| crystal | symmetry | measured | functional | remark | result |
|---|---|---|---|---|---|
| CsFeF4 | P4/mmm | - | DFT-r2SCAN | - | largest atom-resolved magnetic moment 3.94 μB; μ0M 0.00 T; E(lowest non-FM order) − E(FM) -145 meV per magnetic atom |
| Ti4H7 | P-43m, No. 215 | - | DFT-PBE | - | net magnetic moment μ 0.00 μB per atom |
| TiNbBO | Cmcm, No. 63 | - | DFT-PBE | - | formation enthalpy -1.55 eV/atom |
| Mg2Ga2S5 | P-3m1, No. 164 | - | DFT-HSE06 | - | theoretical smallest direct gap 2.29 eV |
| CaCdSi2O4(OH)4 | P1, No. 1 | - | DFT-r2SCAN | - | net magnetic moment μ 0.00 μB per atom |
| LiRh | Pm-3m, No. 221 | - | DFT-r2SCAN | the magnetic order is undecided | net magnetic moment μ 0.18 μB per atom |
| Ta3O7F | Cmmm, No. 65 | - | DFT-r2SCAN | - | average volume per atom 12.1 Å³ per atom |
| LiMnPdGe | F-43m, No. 216 | - | DFT-PBE | - | net magnetic moment μ 1.00 μB per atom |
| Sr2RuP | P4/nmm, No. 129 | - | DFT-r2SCAN | - | formation enthalpy -0.69 eV/atom |
| chlorine perchlorate | P212121, No. 19 | - | HSE06+D3 | - | formation enthalpy 0.21 eV/atom |
| Ag2IBr | Pna21, No. 33 | - | r2SCAN+rVV10 | - | net magnetic moment μ 0.00 μB per atom |
| Rb2LiAsO4 | Cmc21, No. 36 | volume 16.88 Å³/atom (diffraction) | DFT-r2SCAN | - | average volume per atom 16.7 Å³ per atom |
| AsSeI | P3m1, No. 156 | - | DFT-r2SCAN | - | clamped-ion dielectric permittivity ε(∞) 13.50 |
| KAl(CO3)2 | R-3, No. 148 | - | r2SCAN+rVV10 | - | formation enthalpy -2.14 eV/atom |
| Y6Co6Ni16Zn | Fm-3m, No. 225 | - | DFT-r2SCAN | - | formation enthalpy -0.25 eV/atom |
| Gd2HfTaN4 | P2/m, No. 10 | - | DFT-PBE | - | net magnetic moment μ 1.71 μB per atom |
| CuNiF5 | C2, No. 5 | - | r2SCAN+U | - | largest atom-resolved magnetic moment 1.80 μB; μ0M 0.61 T |
| NaVO2 | R-3m, No. 166 | NaVO2 (C2/m): ordered moment 0.98 μB (powder, for V) | r2SCAN+rVV10 | - | largest atom-resolved magnetic moment 1.44 μB; μ0M 0.00 T; E(lowest non-FM order) − E(FM) -35 meV per magnetic atom |
| AgSn3SbTe5 | P3m1, No. 156 | - | r2SCAN+rVV10 | - | average volume per atom 31.6 Å³ per atom |
| NaRe2O7 | I4/mmm, No. 139 | - | DFT-r2SCAN | - | formation enthalpy -1.74 eV/atom |
| caesium bromide | Cmcm, No. 63 | - | HSEsol | - | average volume per atom 41.9 Å³ per atom |
| Sr5Au2O8 | I4/mmm, No. 139 | - | DFT-r2SCAN | - | mass density 6.60 g/cm3; E_hull (compound itself excluded from the hull) 127 meV/atom; E_coh 4.64 eV/atom |
| LaAlCl | P-3m1, No. 164 | - | r2SCAN+rVV10 | - | formation enthalpy -1.53 eV/atom |
| Li3Zn2B2O5(BO3) | Amm2 | - | DFT-r2SCAN | - | mass density 3.44 g/cm3; E_hull (compound itself excluded from the hull) 58 meV/atom; E_coh 5.33 eV/atom |
| Ag6Cr2O9 | R-3, No. 148 | - | DFT-r2SCAN | - | average volume per atom 14.2 Å³ per atom |
| barium fluosilicate | R-3m, No. 166 | density 4.29 g/cm³ (294 K) | PBE0 | - | theoretical smallest direct gap 10.82 eV; mass density 4.36 g/cm3; E_hull (compound itself excluded from the hull) -122 meV/atom |
| LaFeCoB2 | I-4m2 | - | DFT-r2SCAN | - | formation enthalpy -0.33 eV/atom |
| CuMgMn4Ge2O12 | P1, No. 1 | - | DFT-r2SCAN | - | average volume per atom 9.9 Å³ per atom |
| LaAu2 | Imma, No. 74 | - | DFT-PBE | - | G 14 GPa; Young's modulus E 39 GPa |
| Cs2NaCrCl6 | Fm-3m, No. 225 | - | r2SCAN+U | - | net magnetic moment μ 0.00 μB per atom |
| NpGa6 | P4/nbm | - | DFT-PBE | - | largest atom-resolved magnetic moment 3.76 μB; μ0M 0.00 T; absolute spin polarisation at the Fermi level 0.0 %; E(lowest non-FM order) − E(FM) -19 meV per magnetic atom |
| AcCuOS | P4/nmm, No. 129 | - | r2SCANh | - | theoretical energy gap 2.72 eV |